First-principles data

When the (001) surface of Ir4Cd2B3 (Pmm2) is calculated with r2SCAN+rVV10, the γ_surf is 1.01 J m-2.

When Sr2Sn (Pnma) is measured, the volume is 37.94 Å³/atom (diffraction). We ran r²SCAN on Sr2Sn (P42/mnm) and found that its volume per atom is 49.8 Å^3/atom.

When trigonal sodium erbium cadmium fluoride NaErCdF6 (P3) (element: Na, temperature: 600, vacancies: 2) is calculated with PET-OMat corrected by r2SCAN, by classical dynamics (remark: perhaps an upper limit), the log₁₀ D*(Na) (value or upper bound, 600 K, 2% Na vacancies, MD with a DFT-corrected MLIP) is -5.97 cm²/s.

We ran rev-vdW-DF2 on rhombohedral Tl2TiTeO6 (R3) and found that its volume per atom is 17.4 Å^3/atom.

When orthorhombic calcium lanthanum platinum germanide Ca2LaPtGe2 (Pnma) is calculated with r²SCAN, the enthalpy of formation is -0.91 eV atom⁻¹.

When NaBaScGe2O7 (P-1) is calculated with r²SCAN, the net magnetic moment μ is 0.00 μB per atom.

We ran HSE on triclinic thallium zinc selenide Tl2ZnSe4 (P1) and found that its calculated smallest direct band-gap energy Eg,dir is 1.60 eV.

When ThW2O8 (P-3m1) is calculated with r²SCAN, the electron band mass is 1.72 m0.

When LiCu2I3 (P3m1) is calculated with HSE, the calculated smallest direct band-gap energy Eg,dir is 3.04 eV.

We ran r²SCAN on tetragonal tantalum arsenide TaAs (I41md) and found that its density ρ is 12.25 g/cc, its energy relative to the most stable decomposition products is -54 meV atom⁻¹, its cohesive energy is 6.05 eV atom⁻¹ and its electronic DOS g(EF) is 0.05 per eV per atom.

We ran r2SCAN+rVV10 on the (100) face of cubic LiLu2Os intermetallic (Fm-3m) and found that its γ_surf is 1.49 J m-2.

When monoclinic potassium beryllium oxide K2BeO2 (P21/c) is calculated with r2SCAN+rVV10, the density ρ is 2.55 g/cc, the energy relative to the most stable decomposition products is 21 meV atom⁻¹ and the cohesive energy is 4.31 eV atom⁻¹.

When 3C-SiC, doped with 10^17.5 cm⁻³ B, grown at 1400 °C with anion share 1 and 10^−1 bar of hydrogen is calculated with VASP (PBEsol) (remark: hydrogen from H2 or its compound with the anion, whichever gives it the lower chemical potential), the log₁₀ of the hole density in cm⁻³ is 17.40, the log10 of the compensating charge density in cm⁻³ is 14.22 and the supersaturation Δμ is -0.268 eV.

We ran Quantum ESPRESSO (PBE, equivalent core) on the H3CO-Si-Si(O)-CH3 dimer configuration at ε = +1% and found that its Si 2p binding energy shift of the left atom is 0.68 eV and its ΔEB(Si 2p) of the right atom is 0.59 eV.

When the (11-26) surface of TlGaF6 (R-3) is calculated with band alignment in G0W0 (on r2SCAN's bands), the quasiparticle ionisation energy (IE) from G_0W_0 is 12.08 eV and the depth of the G0W0 conduction band minimum below the vacuum level at the most stable surface is 5.56 eV.

We ran r2SCAN+rVV10 on Na2ScBr4F (I4/m) and found that its density ρ is 3.20 g/cc, its energy relative to the most stable decomposition products is 34 meV atom⁻¹ and its cohesive energy is 3.89 eV atom⁻¹.